DFT results

formula	symmetry	system	method	result	lab value
ordered Hf0.5Zr0.5S2	No. 119	pressure: 5 GPa	PBEsol	lattice parameter a 4.969 Å; c lattice constant 10.09 Å; density 5.304 g/cm3; avg. NN distance rNN 2.484 Å; average of the 6 shortest interatomic distances from the Zr site 2.491 Å	-
MoW3S6Se2	Cm	-	PBE+D3(BJ)	lattice parameter a 25.17 Å; cell length b 3.183 Å; c lattice constant 5.513 Å; density 7.689 g/cm3; avg. NN distance rNN 2.426 Å; lattice angle β of the conventional cell 102.6 deg	-
Sb2MnFeO6	R3	+1% uniaxial strain along [0001]	PBEsol	lattice parameter a 5.520 Å; c lattice constant 13.78 Å; density 6.168 g/cm3; avg. NN distance rNN 1.955 Å; shortest Mn–neighbor distance in the first coordination shell 1.907 Å; first-shell Mn bond distance (max.) 2.017 Å	-
CoCu3	No. 65	uniaxial strain ε = +1% along [100]	PBEsol	lattice parameter a 5.104 Å; cell length b 7.142 Å; c lattice constant 2.454 Å; density 9.266 g/cm3; avg. NN distance rNN 2.454 Å; shortest Cu–neighbor distance in the first coordination shell 2.454 Å	-
CaNi9Ag2	P63/mmc	-	PBE	lattice parameter a 4.857 Å; c lattice constant 15.63 Å	-
cubic GeTe	Fm-3m	-	r2SCAN	lattice parameter a 5.969 Å; density 6.254 g/cm3; avg. NN distance rNN 2.985 Å	a = 5.996 Å (rock salt), density = 6.14 g/cm³ (halite)
MoO3	Cmcm	-1.6% biaxial strain in the (010) plane	rev-vdW-DF2	lattice parameter a 3.707 Å; cell length b 14.80 Å; c lattice constant 3.687 Å; density 4.726 g/cm3; avg. NN distance rNN 1.792 Å; shortest Mo–neighbor distance in the first coordination shell 1.679 Å	unstrained MoO3 (orthorhombic, Pnma): density = 4.692 g/cm³
Hf2Sn2S7Se	No. 8	-	PBEsol	lattice parameter a 12.71 Å; cell length b 7.250 Å; c lattice constant 7.288 Å; density 5.378 g/cm3; avg. NN distance rNN 2.537 Å; lattice angle β of the conventional cell 124.4 deg	-
YScInN3	No. 107	-	PBE	lattice parameter a 3.344 Å; c lattice constant 14.17 Å; density 6.092 g/cm3; avg. NN distance rNN 2.279 Å	-
NbW2MoS8	No. 156	-	PBE+D3(BJ)	lattice parameter a 3.187 Å; c lattice constant 24.04 Å; density 6.386 g/cm3; avg. NN distance rNN 2.419 Å; shortest Mo–neighbor distance in the first coordination shell 2.407 Å; first-shell Mo bond distance (max.) 2.408 Å	-
open-framework Si (Si24)	Cmcm	-1.5% biaxial strain in the (100) plane	PBEsol	lattice parameter a 3.857 Å; cell length b 10.53 Å; c lattice constant 12.47 Å; density 2.210 g/cm3; avg. NN distance rNN 2.312 Å; shortest Si–neighbor distance in the first coordination shell 2.307 Å	Si (Cmcm): a = 3.815, b = 10.684, c = 12.628 Å (single crystal, 100 K, single-crystal X-ray diffraction, on the paper's own axes); unstrained Si (Si24, Cmcm): density = 2.163 g/cm³
SnMoS4	P-6m2	-	rVV10	lattice parameter a 3.436 Å; c lattice constant 12.17 Å; density 4.577 g/cm3; avg. NN distance rNN 2.541 Å	-
cristobalite-like GeSe2	No. 122	-	rVV10	lattice parameter a 5.710 Å; c lattice constant 10.17 Å; density 4.620 g/cm3; avg. NN distance rNN 2.425 Å; shortest interatomic distance involving Ge 2.425 Å	a = 5.731, c = 9.691 Å (powder X-ray diffraction); GeSe2 (orthorhombic): density = 4.345 g/cm³
α-MoB2	-	biaxially strained by -3% in the (0001) plane	PBEsol	lattice parameter a 2.926 Å; c lattice constant 3.380 Å; density 7.791 g/cm3; avg. NN distance rNN 1.923 Å; shortest B–neighbor distance in the first coordination shell 1.689 Å; first-shell B bond distance (max.) 1.689 Å	unstrained MoB2 (AlB2 type, P6/mmm): a = 3.05, c = 3.113 Å; unstrained MoB2 (hexagonal, P6/mmm): density = 7.78 g/cm³ (theoretical density)
Ge3As5	R3m	at 1 GPa	PBEsol	lattice parameter a 7.483 Å; c lattice constant 9.651 Å; density 6.306 g/cm3; avg. NN distance rNN 2.530 Å; average of the 6 shortest interatomic distances from the Ge site 2.700 Å	-
NbReS2Se2	No. 160	pressure: 2 GPa	PBE+D3(BJ)	lattice parameter a 3.288 Å; c lattice constant 34.56 Å; density 7.718 g/cm3; avg. NN distance rNN 2.460 Å; shortest Se–neighbor distance in the first coordination shell 2.528 Å; first-shell Se bond distance (max.) 2.570 Å	-
CdHgZn2S4	No. 156	biaxially strained by -1.2% in the (0001) plane	PBEsol	lattice parameter a 3.897 Å; c lattice constant 13.22 Å; density 5.463 g/cm3; avg. NN distance rNN 2.367 Å; shortest Hg–neighbor distance in the first coordination shell 2.497 Å; first-shell Hg bond distance (max.) 2.510 Å	-
ZnO	-	uniaxial strain ε = -0.5% along [11-20]	PBEsol	lattice parameter a 3.239 Å; c lattice constant 5.233 Å; density 5.705 g/cm3; avg. NN distance rNN 1.972 Å; shortest O–neighbor distance in the first coordination shell 1.972 Å; first-shell O bond distance (max.) 1.979 Å	unstrained ZnO (P63mc): a = 3.249, c = 5.206 Å, density = 5.61 g/cm³ (theoretical density)
Sr2CuO4	No. 139	-	LDA	lattice parameter a 3.792 Å; c lattice constant 12.07 Å; density 5.793 g/cm3; avg. NN distance rNN 2.050 Å; shortest Cu–neighbor distance in the first coordination shell 1.896 Å; first-shell Cu bond distance (max.) 1.897 Å	a = 3.795, c = 12.507 Å (oxygen content 4-δ)
ZrMoRu2N2	No. 99	pressure: 6 GPa	LDA	lattice parameter a 2.946 Å; c lattice constant 8.311 Å; density 9.610 g/cm3; avg. NN distance rNN 2.045 Å; shortest Zr–neighbor distance in the first coordination shell 2.133 Å; first-shell Zr bond distance (max.) 2.133 Å	-
tetragonal PbTiO3	No. 99	-	PBE	lattice parameter a 3.840 Å; c lattice constant 4.774 Å; density 7.148 g/cm3; avg. NN distance rNN 1.990 Å; shortest O–neighbor distance in the first coordination shell 1.742 Å; first-shell O bond distance (max.) 1.992 Å	a = 3.902, c = 4.147 Å (tetragonal), density = 7.9 g/cm³ (single crystal)
GdFe9Ge2	I41/amd	-	PBE+U	lattice parameter a 10.14 Å; c lattice constant 6.312 Å	-
PbIrPAs	No. 156	biaxially strained by -1% in the (0001) plane	r2SCAN	lattice parameter a 3.693 Å; c lattice constant 8.360 Å; density 8.498 g/cm3; avg. NN distance rNN 2.411 Å; shortest P–neighbor distance in the first coordination shell 2.231 Å; first-shell P bond distance (max.) 2.231 Å	-
MnCoAl2	P4/mmm	+1.2% biaxial strain in the (110) plane	PBEsol	lattice parameter a 4.077 Å; c lattice constant 2.869 Å; density 5.846 g/cm3; avg. NN distance rNN 2.493 Å; shortest Al–neighbor distance in the first coordination shell 2.493 Å; first-shell Al bond distance (max.) 2.493 Å	-